First-principles data

formula  symmetry  system  functional  remark  result  measured
orthorhombic In3Ga2PAs4  Imm2, no. 44  -  hybrid DFT (HSE06)  -  formation enthalpy -0.38 eV/atom  -
tetragonal Sr2Cr3As2O2  I-4m2, no. 119  -1% biaxial strain in the (001) plane  DFT (r2SCAN)  -  net magnetic moment μ 0.37 μB/atom  -
fergusonite LaNbO4  C2/c  -  MN12-SX  -  theoretical minimum direct band gap 5.606 eV  optical gap = 4.35 eV (from a fit that allows for excitons, at an unstated temperature, by diffuse reflectance, on a powder)
scheelite lutetium orthovanadate  -  -1% biaxial strain in the (110) plane  PET-MAD-S 1.6 (machine-learned potential)  -  strain energy 1.584 meV per atom; average in-plane stress (tensile positive) -2.261 GPa  -
tetragonal AuLiCuPSe4  I-4, no. 82  -  HSEsol  -  theoretical bandgap 1.46 eV  -
tetragonal In4GeS3  I4/mmm, no. 139  +2% uniaxial strain along [100], other dimensions held  DFT (PBEsol)  without LO-TO splitting  highest phonon wavenumber at q = 0 (without LO–TO splitting) 209 cm⁻¹  -
hexagonal NbW4RuC6  P-6m2, no. 187  -  hybrid DFT (HSE06)  -  DOS within ~0.4 eV of EF 0.251 states/eV per atom  -
triclinic NBrCl  P-1, no. 2  +1.6% biaxial strain in the (100) plane  r2SCAN+D3(BJ)  -  V/N 27.8 Å3/atom  -
cubic AlB3N4  P-43m, no. 215  -1.5% uniaxial strain along [110]  HSE06+BSE  -  refractive index at λ = 589 nm from the Bethe–Salpeter equation 2.194  -
rhombohedral RbTlO2  R-3m, no. 166  -  DFT (LDA)  -  V/N 15.9 Å3/atom  -
triclinic ZnCd4S3Te2  P1, no. 1  -  DFT (r2SCAN)  -  ρ 5.227 g/cm^3; average nearest-neighbor distance ⟨dNN⟩ 2.515 Å; a 6.042 Å; unit-cell parameter b 7.350 Å; lattice constant c 7.403 Å; average distance d_avg from Zn to the 4 nearest atoms 2.437 Å  -
BeHgCdTe3  Imm2  -  DFT (r2SCAN)  -  V/N 30.7 Å3/atom  -